- InRh (R-3m): r2SCAN meta-GGA density of states within about 0.4 eV of the Fermi level 0.485 states/eV per atom
- CdFe2SiP (I4mm): MACE-MPA-0 (machine-learned potential) shear modulus (Hill average) 28.90 GPa, Young's modulus (Hill average) 80.62 GPa, elastic constant C11 206.9 GPa, elastic constant C12 107.3 GPa, elastic constant C13 88.89 GPa, elastic constant C33 174.8 GPa
- TiTa2Mo3 (Cmm2): GGA-PBEsol (remark: without LO-TO splitting) highest zone-center phonon frequency 253 cm⁻¹
- CuIn4Pd (I422): PET-OMat-S (machine-learned potential) bulk modulus 66 GPa
- Fr2I6KY (Fm-3m): LDA (VWN) calculated band gap 3.1 eV
- HfZrCo2Zn (Imm2): revTPSS density of states within about 0.2 eV of the Fermi level 0.892 states/eV per atom
- GePd3Si2Ti3 (P-62m): optB86b-vdW calculated band gap 0.0 eV
- FeNb3Ti2 (R-3m): HSE06 hybrid DFT calculated band gap 0.0 eV
- In2Sb (P6_3/mmc): MACE-MPA-0 (machine-learned potential) lowest optical phonon at the zone centre (negative if imaginary) -27.08 cm⁻¹
- BiBr6Fr (R-3), +2.25% biaxial strain in the (11-20) plane: HSE06 hybrid DFT volume 42 Å³ per atom
- As2CsK2Rb3 (P3m1), at 1 GPa: HISS volume 39 Å³ per atom
- MgB2SiN4 (I-42m): GGA-PBEsol bulk modulus 262 GPa
- Li2MgSSe3Sn (P1): HSE06 hybrid DFT calculated smallest direct gap 2.994 eV
- AlGaIn3Sb5 (Cm): PET-MAD-S 1.6+D3(BJ) (machine-learned potential) volume 32 Å³ per atom
- Ba2V3O9 (P21), +0.5% biaxial strain in the (001) plane: r²SCAN+rVV10 volume 15 Å³ per atom [experimental value: unstrained Ba2V3O9 (P21): volume = 14.70 Å³/atom (diffraction)]
- CHf3N2 (Immm), on the lattice of Hf3BN2: vdW-DF3-opt2 density of states within about 0.2 eV of the Fermi level 0.269 states/eV per atom